Simulation summary

Calculations on VCrS₄ (P6̄m2) (+1.5% biaxial strain in the (0001) plane) with rev-vdW-DF2 yield a density of states N(E) averaged over approximately EF ± 0.2 eV of 0.403 states/eV per atom, a spin polarization around the Fermi energy of -26.68 % and a maximum spin magnetic moment on a single atom of 0.572 μB.
Calculations on IrFe₂CrTi₄ (R3m) with GGA-PBE yield a density of states N(E) averaged over approximately EF ± 0.2 eV of 0.607 states/eV per atom, a spin polarization around the Fermi energy of -32.06 % and a maximum spin magnetic moment on a single atom of 0.368 μB.
Calculations on NaS (Fm3̄m) with GGA-PBEsol yield a density of states N(E) averaged over approximately EF ± 0.2 eV of 1.792 states/eV per atom, an average band velocity magnitude at EF of 2.117 10⁵ m/s and an energy relative to the P63/mmc phase of 561.3 meV per atom.
Calculations on GaNiPtCu (F4̄3m) with GGA-PBEsol yield a density of states N(E) averaged over approximately EF ± 0.2 eV of 0.546 states/eV per atom and an average band velocity magnitude at EF of 5.311 10⁵ m/s.
Calculations on AlPb (R3̄m) with r²SCAN (remark: doubtful: the k-mesh, or the interpolation on it, may be too coarse) yield a density of states N(E) averaged over approximately EF ± 0.2 eV of 0.448 states/eV per atom and an average band velocity magnitude at EF of 13.14 10⁵ m/s.
Calculations on MoRuSe2Te2 (P2/m) with rVV10 yield a density of states N(E) averaged over approximately EF ± 0.2 eV of 0.459 states/eV per atom.
Calculations on AgAuCu₂ (Pmm2) (-1% biaxial strain in the (001) plane) with GGA-PBEsol yield a density of states N(E) averaged over approximately EF ± 0.2 eV of 0.276 states/eV per atom, an average band velocity magnitude at EF of 9.587 10⁵ m/s, an E_strained − E_unstrained of 2.084 meV per atom and a mean in-plane stress σ∥ (positive = tensile) of -2.207 GPa.
With GGA-PBEsol, we obtain for CaBaSi₄ (P2/m) (+2% uniaxial strain along [010], other dimensions held) a density of states N(E) averaged over approximately EF ± 0.2 eV of 0.207 states/eV per atom.
With GGA-PBEsol, we obtain for Au (Fm-3m) a density of states N(E) averaged over approximately EF ± 0.2 eV of 0.283 states/eV per atom and an average band velocity magnitude at EF of 13.39 10⁵ m/s.
Calculations on NiCoMn₂ (P4/mmm) with LDA yield a density of states N(E) averaged over approximately EF ± 0.2 eV of 1.216 states/eV per atom, an average band velocity magnitude at EF of 2.328 10⁵ m/s, a spin polarization around the Fermi energy of 27.60 % and a maximum spin magnetic moment on a single atom of 2.804 μB.
With r2SCAN+rVV10, we obtain for ReMoTe₄ (P6̄m2) a density of states N(E) averaged over approximately EF ± 0.2 eV of 0.318 states/eV per atom, a spin polarization around the Fermi energy of 78.26 % and a maximum spin magnetic moment on a single atom of 1.002 μB.
Calculations on a two-dimensional (2D) nanosheet of W₂VS₃Se₃ with GGA-PBEsol yield a density of states N(E) averaged over approximately EF ± 0.2 eV of 0.405 states/eV per atom, a spin polarization around the Fermi energy of 4.23 % and a maximum spin magnetic moment on a single atom of 0.321 μB.
With GGA-PBE, we obtain for AgCuS2 (P21/c) (+0.75% biaxial strain in the (001) plane) a density of states N(E) averaged over approximately EF ± 0.2 eV of 0.395 states/eV per atom, an E_strained − E_unstrained of 0.436 meV per atom and a mean in-plane stress σ∥ (positive = tensile) of 0.536 GPa.
Calculations on AlMo₂ (I4/mmm) with GGA-PBEsol yield a density of states N(E) averaged over approximately EF ± 0.2 eV of 0.807 states/eV per atom and an average band velocity magnitude at EF of 3.363 10⁵ m/s.
Calculations on fluorite-type CoSi₂ with LDA yield a density of states N(E) averaged over approximately EF ± 0.2 eV of 0.331 states/eV per atom and an average band velocity magnitude at EF of 7.683 10⁵ m/s.
With optB88-vdW, we obtain for ZrNb3C4 (R-3m) (+1% biaxial strain in the (0001) plane) a density of states N(E) averaged over approximately EF ± 0.2 eV of 0.334 states/eV per atom.
With r²SCAN, we obtain for VNb₂N₃ (P3̄m1) a density of states N(E) averaged over approximately EF ± 0.2 eV of 0.585 states/eV per atom.
With LDA (VWN), we obtain for C15 NaAu₂ a density of states N(E) averaged over approximately EF ± 0.2 eV of 0.244 states/eV per atom.
With r²SCAN, we obtain for W3MoIr2Cu2 (Pm) (-1.5% biaxial strain in the (010) plane) a density of states N(E) averaged over approximately EF ± 0.2 eV of 0.648 states/eV per atom, an E_strained − E_unstrained of 12.37 meV per atom and a mean in-plane stress σ∥ (positive = tensile) of -9.302 GPa.
Calculations on a two-dimensional (2D) nanosheet of CoRuCl₆ with RPBE yield a density of states N(E) averaged over approximately EF ± 0.2 eV of 0.800 states/eV per atom, a spin polarization around the Fermi energy of -96.37 % and a maximum spin magnetic moment on a single atom of 0.728 μB.
Calculations on C15 Co₂Ti with r²SCAN yield a density of states N(E) averaged over approximately EF ± 0.2 eV of 1.295 states/eV per atom.
With optB88-vdW, we obtain for Pt2Cu3 (R-3m) (+2% biaxial strain in the (11-20) plane) a density of states N(E) averaged over approximately EF ± 0.2 eV of 0.492 states/eV per atom.
With TPSS, we obtain for Ta2W3CN4 (P-6m2) (+2% biaxial strain in the (11-20) plane) a density of states N(E) averaged over approximately EF ± 0.2 eV of 0.389 states/eV per atom.
With GGA-PBE, we obtain for δ-WN (P-6m2) (+0.8% biaxial strain in the (0001) plane) a density of states N(E) averaged over approximately EF ± 0.2 eV of 0.529 states/eV per atom, an average band velocity magnitude at EF of 6.876 10⁵ m/s, an E_strained − E_unstrained of 2.759 meV per atom and a mean in-plane stress σ∥ (positive = tensile) of 4.873 GPa.
Calculations on ZnAgMn₆N₂ (P4/mmm) (+3% uniaxial strain along [110]) with LAK yield a density of states N(E) averaged over approximately EF ± 0.2 eV of 0.359 states/eV per atom, a spin polarization around the Fermi energy of -11.90 % and a maximum spin magnetic moment on a single atom of 3.489 μB.
With r²SCAN, we obtain for Ir₉Mo (P6̄m2) a density of states N(E) averaged over approximately EF ± 0.2 eV of 1.039 states/eV per atom.
Calculations on RhRu₂ (C2/c) with GGA-PBE yield a density of states N(E) averaged over approximately EF ± 0.2 eV of 0.848 states/eV per atom.
Calculations on Pd₉Fe (P6̄m2) with GGA-PBE yield a density of states N(E) averaged over approximately EF ± 0.2 eV of 1.608 states/eV per atom, a spin polarization around the Fermi energy of -30.07 % and a maximum spin magnetic moment on a single atom of 3.035 μB.
With rev-vdW-DF2, we obtain for Si₂SeCTe₅ (P3m1) a density of states N(E) averaged over approximately EF ± 0.2 eV of 0.128 states/eV per atom.
Calculations on ReSnS₄ (P3m1) (at 0.5 GPa) with vdW-DF2 yield a density of states N(E) averaged over approximately EF ± 0.2 eV of 0.433 states/eV per atom, a spin polarization around the Fermi energy of 69.71 % and a maximum spin magnetic moment on a single atom of 0.741 μB.
With GGA-PBE, we obtain for NiLa₂S₄ (I4/mmm) a density of states N(E) averaged over approximately EF ± 0.2 eV of 0.725 states/eV per atom, a spin polarization around the Fermi energy of -49.91 % and a maximum spin magnetic moment on a single atom of 0.703 μB.
Measurements on MnCo2Ge (Fm-3m) find an ordered moment of 3.25 μB (for Mn, XMCD). Calculations on Heusler MnCo₂Ge with GGA-PBEsol yield a density of states N(E) averaged over approximately EF ± 0.2 eV of 0.313 states/eV per atom, an average band velocity magnitude at EF of 5.140 10⁵ m/s, a spin polarization around the Fermi energy of 96.85 % and a maximum spin magnetic moment on a single atom of 2.993 μB.